Simulation summary

At the r2SCAN+rVV10 level, ordered Rb<sub>0.5</sub>K<sub>0.5</sub>NbTe<sub>2</sub> (P-3m1) shows a bulk modulus of 49 GPa.

According to r²SCAN, KSn<sub>2</sub>Ge<sub>3</sub> (Cmcm) has a formation energy of -0.10 eV/atom.

According to r2SCAN+U, TlAl<sub>7</sub>Cr<sub>7</sub>GeSb<sub>8</sub>O<sub>48</sub> (Cmm2) has a volume of 10.2 Å³/atom.

According to r²SCAN, HfMoN<sub>3</sub> (Cmcm) has a magnetic moment of 0.00 μB/atom.

At the r²SCAN level, ScTcC<sub>2</sub> (R3m) shows a magnetic moment of 0.00 μB/atom.

According to r2SCAN+rVV10, harmonic, LiIn<sub>5</sub>Se<sub>4</sub>S<sub>4</sub> (F-43m) has a lowest optical phonon at Γ (negative if imaginary) by r2SCAN of 37 cm⁻¹, a highest phonon at Γ without the LO shift by r2SCAN of 399 cm⁻¹, a lowest phonon among the waves that double the cell (negative if imaginary) by r2SCAN of 32 cm⁻¹, a most imaginary phonon (negative, or 0 if there is none) by r2SCAN of 0 cm⁻¹, a top of the phonon spectrum by r2SCAN of 409 cm⁻¹ and a mean phonon frequency by r2SCAN of 175 cm⁻¹.

According to r2SCAN+rVV10, CsZr<sub>12</sub>Si<sub>12</sub>Te<sub>8</sub>Se<sub>4</sub>I (Cmmm) has a formation energy of -1.05 eV/atom.

At the r²SCAN level, tetragonal copper(I) sulfide shows a density of 6.05 g/cm³, an energy above competing phases of 25 meV/atom and a cohesive energy of 3.78 eV/atom. In the lab, it shows a density of 5.93 g/cm³ (tetragonal, quenched high-pressure form, specific gravity). In the lab, Cu2S (phase not stated) shows a cohesive energy of 3.55 eV per atom (heats of formation).

According to r2SCAN+U, TiO2 (C2/m) has a formation energy of -3.28 eV/atom. When TiO2 (P42/mnm) is measured, the formation enthalpy is -943.9 kJ/mol (298 K, CODATA review of thermochemical data).

According to RPBE, the (10-10) facet of ErScBi<sub>2</sub> (P-3m1) has an adsorption energy of whole NH3 in RPBE of -0.90 eV.

According to r2SCAN+rVV10, MnSn<sub>3</sub>O<sub>8</sub> (Cmmm) has a magnetic moment of 0.00 μB/atom.

According to r²SCAN, Ti<sub>4</sub>Mn<sub>3</sub>Fe<sub>3</sub>Ni<sub>2</sub> (P-6m2) has a formation energy of -0.20 eV/atom.